Computed values

Compound	Symmetry	Method	Remark	Energy of formation [eV/atom]	measured
ω-WB<sub>2</sub>	-	optB88-vdW	-	-0.29	-
mullite-type PbAlO(BO<sub>3</sub>)	-	r2SCAN+D4	-	-2.57	-
tetragonal TlInTe<sub>2</sub>	I4/mcm	hybrid DFT (HSE06)	-	-0.48	-
monoclinic OsO<sub>4</sub>	C2/c	LAK	-	-1.16	formation enthalpy -394.1 kJ/mol (yellow, 298 K)
Fe2P	P-62m	vdW-DF3-opt2	-	-0.48	formation enthalpy -160.2 kJ/mol (298 K)
K2Mo2O7	P-1	revPBE	it relaxed far from the starting structure	-2.01	-
zinc-blende ZnS	F-43m	DFT-PBE	-	-0.82	formation enthalpy -206 kJ/mol (sphalerite, 298 K)
orthorhombic VOCl	Pmmn	DFT (r2SCAN)	-	-2.22	formation enthalpy -144 kcal/mol, or -2.08 eV/atom (298 K)
α-P<sub>4</sub>S<sub>3</sub>	Pnma	BLYP	it relaxed far from the starting structure	-0.20	formation enthalpy -224.2 kJ/mol (298 K)
naquite (FeSi)	-	PET-OMat (a learned potential that was trained on PBE), at its own relaxed structure and not DFT's	-	-0.51	formation enthalpy -78 kJ/mol, or -0.404 eV/atom
SnNb2O6	C2/c	DFT (LDA)	-	-2.69	-
tetragonal WSi<sub>2</sub>	-	MS2	-	-0.21	formation enthalpy -91.5 kJ/mol (tetragonal)
η-TiNi<sub>3</sub>	-	DFT (r2SCAN)	-	-0.46	formation enthalpy -140 kJ/mol (D024)
monoclinic MoO<sub>2</sub>	P2<sub>1</sub>/c	DFT (LDA)	-	-2.32	formation enthalpy -589 kJ/mol (monoclinic)
α-SnO	P4/nmm	DFT-PBEsol	-	-1.33	formation enthalpy -285.8 kJ/mol (298 K, Barin thermochemical tables)
trirutile-type MgTa<sub>2</sub>O<sub>6</sub>	-	B3LYP	-	-3.18	-